Q: What does r²SCAN give for germanium carbide (space group R-3m, #166)?
A: The volume is 12 Å³/atom.

Task: estimate the LDA result for NbO-type tungsten mononitride.
Answer: volume 11 Å³/atom
In the lab, WN (P-6m2) shows a volume of 10.23 Å³/atom (diffraction).

Q: What does r²SCAN give for Ru2AlSi (space group Fm-3m, #225) (+0.5% uniaxial strain parallel to [110])?
A: The volume is 13 Å³/atom.

Task: estimate the r2SCAN+SOC result for Pd4AuSn (space group C2/m, #12).
Answer: volume 16 Å³/atom

Q: What does MACE-MPA-0 (machine-learned potential) give for Na2SrSnBr6 (space group R3, #146)?
A: The volume is 34 Å³/atom.

Task: estimate the GGA-PBEsol result for MgCd2As2 (space group P-3m1).
Answer: volume 22 Å³/atom

Task: estimate the HSEsol result for Ta2VFeCo2 (space group C2/m, #12).
Answer: volume 13 Å³/atom

Q: What does vdW-DF-cx give for SrCdIn (space group Imm2, #44)?
A: The volume is 28 Å³/atom.

Task: estimate the PET-MAD-S 1.6 (machine-learned potential) result for ScCuSi (space group P63/mmc, #194) ((0001) biaxial strain, ε = +0.8%).
Answer: volume 16 Å³/atom

Task: estimate the GGA-PBEsol result for diyttrium carbide (space group P-3m1, #164).
Answer: volume 22 Å³/atom
Measurements on Y2C (R-3m) find a volume of 22.71 Å³/atom (diffraction).

Q: What does HISS+SOC give for Sc4SbS4 (space group I4/m, #87)?
A: The volume is 21 Å³/atom.

Q: What does PET-OMAD-S (machine-learned potential) give for LaLuP2 (space group R-3m, #166)?
A: The volume is 24 Å³/atom.

Q: What does HSE give for ScRhPt2 (space group P4/mmm, #123) (-2% uniaxial strain parallel to [100])?
A: The volume is 15 Å³/atom.

Q: What does HSE give for Mo5WH6 (space group P-62m, #189)?
A: The volume is 9 Å³/atom.

Q: What does LDA give for Cd3Hg2S4Te (space group Imm2, #44) ((100) biaxial strain, ε = +3%)?
A: The volume is 27 Å³/atom.

Q: What does HSE give for Al3In2NAs4 (space group Imm2, #44)?
A: The volume is 22 Å³/atom.